Crystal & Symmetry & Theory & Volume [Å³ per atom] & measured \\
\hline
Al4 Ga3 La2 Pd1 & P$\bar{4}$m2 & r2SCAN & 20.1 & - \\
As3 Ca1 La2 & P$\bar{3}$m1 & r2SCAN+rVV10 & 28.6 & - \\
Hf2 S4 Ti1 & C2/m & r2SCAN & 18.9 & - \\
TiNb6Au & Amm2 & r2SCAN & 17.7 & - \\
Co1 Nb1 Rb1 S3 & P2$_1$/m & r2SCAN & 21.7 & - \\
C1 Cs1 O5 Pu1 & P6$_3$/mmc & r2SCAN+U & 17.0 & - \\
Ni1 Sb2 Ti2 & P6$_3$/mmc & r2SCAN & 18.4 & - \\
Pt1 Sc1 Sn1 & P$\bar{6}$2c & r2SCAN & 19.4 & volume = 19.13 Å³/atom (diffraction) \\
Ba2 Se5 Sn1 Te1 & Cmc2$_1$ & r2SCAN+rVV10 & 31.1 & - \\
Ga2 Mg4 Sn3 & P$\bar{1}$ & r2SCAN & 22.7 & - \\
In1 Ni2 Te1 & Pbcm & r2SCAN & 17.4 & - \\
CuInI2Br2 & P1 & r2SCAN+rVV10 & 33.6 & - \\
Ca1 La2 Sr1 & R3m & r2SCAN & 44.4 & - \\
Au2 Ca6 N1 & P2$_1$/c & r2SCAN & 27.4 & - \\
Ac3 Ce1 O8 Rb4 & R$\bar{3}$m & r2SCAN+U & 20.8 & - \\
Bi1 In2 Te4 & I4/m & r2SCAN+rVV10 & 35.8 & - \\
SnSiTe3 & C2/m & r2SCAN+rVV10 & 33.8 & - \\
Mg1 Sc2 Si2 & P4/mbm & r2SCAN & 18.6 & - \\
Au3 Nb1 & P4/mmm & r2SCAN & 17.5 & - \\
Se3 Tl2 Zr1 & P2$_1$/m & r2SCAN+rVV10 & 27.9 & - \\
Cs2NpBr4F2 & C2/m & r2SCAN+rVV10 & 32.3 & - \\
Cs1 Pu1 Sn1 Te3 & P2$_1$/m & r2SCAN+rVV10 & 41.3 & - \\
Al2 Li1 Pd1 & Fm$\bar{3}$m & r2SCAN & 13.9 & volume = 13.81 Å³/atom (diffraction) \\
Na8 Po1 Sb2 & Immm & r2SCAN+rVV10 & 28.0 & - \\
Sn3Se2S & P-3m1 & r2SCAN+rVV10 & 25.9 & - \\
In2 P1 Sr8 & C2/m & r2SCAN & 44.8 & - \\
Ba2 Pt1 Sn3 & Fmmm & r2SCAN & 33.1 & - \\
Co1 F6 Na2 Tl2 & C2/m & r2SCAN+U & 16.2 & - \\
Li3 S4 Ta1 & P$\bar{4}$3m & r2SCAN+rVV10 & 27.0 & - \\
Br1 F2 K1 & R$\bar{3}$m & r2SCAN & 23.9 & - \\
Cr1 Mg1 N2 & Pna2$_1$ & r2SCAN & 11.7 & - \\
Al2 In1 Sc1 & P4/mmm & r2SCAN & 18.8 & - \\